When Ni4Hg3Sn3 in P2/m is calculated with GGA-PBE, the lattice constant a is 5.377 Å, the lattice constant b is 4.450 Å, the lattice constant c is 7.720 Å, the density is 10.72 g/cm³, the mean distance to the nearest neighbour is 2.659 Å and the β of the conventional cell is 90.37 °.

We ran PBE+D3(BJ) on CdBiO2Cl in P21/m (+0.5% uniaxial strain along [001]) and found that its lattice constant a is 6.084 Å, its lattice constant b is 4.189 Å, its lattice constant c is 7.643 Å, its density is 6.752 g/cm³, its mean distance to the nearest neighbour is 2.262 Å and its shortest distance from Cl to its first shell of neighbours is 2.537 Å. Experimentally, CdBiO2Cl (P21/m) has a = 7.588, b = 4.14, c = 6.059 Å (293 K, powder X-ray diffraction, on the paper's own axes).

We ran PBE+U on GdOs2Pd2B4 in P42 and found that its lattice constant a is 7.608 Å and its lattice constant c is 4.066 Å.

We ran GGA-PBE on LaYNb2O8 in C2 and found that its lattice constant a is 7.322 Å, its lattice constant b is 11.38 Å, its lattice constant c is 5.218 Å, its density is 5.587 g/cm³, its mean distance to the nearest neighbour is 1.970 Å and its β of the conventional cell is 132.2 °.

We ran PBE+U on AgMnV2O6 in Cmcm and found that its lattice constant a is 7.409 Å, its lattice constant b is 7.730 Å and its lattice constant c is 7.478 Å.

We ran PBE+U on Ba3CdV2O9 in P-3m1 and found that its lattice constant a is 5.775 Å and its lattice constant c is 7.189 Å.

When SnSi2O6 in C222 (-1% uniaxial strain parallel to [010]) is calculated with DFT-LDA, the lattice constant a is 5.160 Å, the lattice constant b is 9.336 Å, the lattice constant c is 5.851 Å, the density is 3.192 g/cm³, the mean distance to the nearest neighbour is 1.635 Å and the shortest distance from O to its first shell of neighbours is 1.596 Å.

When PdSi in F-43m (at 12 GPa) is calculated with GGA-PBEsol, the lattice constant a is 5.219 Å, the density is 6.283 g/cm³, the mean distance to the nearest neighbour is 2.260 Å and the mean distance from the Pd site to its 4 nearest neighbours is 2.260 Å. In experiments on PdSi (Pnma) at ambient pressure, the density is 7.69 g/cm³.

We ran GGA-PBEsol on NiAs-type MoN (biaxial ε∥ = +0.5%, (0001) plane) and found that its lattice constant a is 2.847 Å, its lattice constant c is 5.623 Å, its density is 9.253 g/cm³, its mean distance to the nearest neighbour is 2.163 Å, its shortest distance from Mo to its first shell of neighbours is 2.163 Å and its longest distance from Mo to its first shell of neighbours is 2.163 Å. In the lab, unstrained MoN (hexagonal) shows a density of 9.2 g/cm³ (298 K).

When ZrNbCN in P4/mmm (biaxial ε∥ = +2.4%, (001) plane) is calculated with GGA-PBEsol, the lattice constant a is 3.252 Å, the lattice constant c is 4.499 Å, the density is 7.335 g/cm³, the mean distance to the nearest neighbour is 2.249 Å, the shortest distance from N to its first shell of neighbours is 2.249 Å and the longest distance from N to its first shell of neighbours is 2.300 Å.

We ran GGA-PBEsol on a sheet of BiOCl and found that its lattice constant a is 3.843 Å, its mean distance to the nearest neighbour is 2.552 Å and its height between the outermost atoms is 5.289 Å.

When C11b TaNi2 (at 5 GPa) is calculated with GGA-PBEsol, the lattice constant a is 3.112 Å, the lattice constant c is 7.749 Å, the density is 13.20 g/cm³, the mean distance to the nearest neighbour is 2.550 Å, the shortest distance from Ta to its first shell of neighbours is 2.554 Å and the longest distance from Ta to its first shell of neighbours is 2.579 Å. In the lab, TaNi2 (I4/mmm) at ambient pressure shows a = 3.154, c = 7.905 Å (diffraction).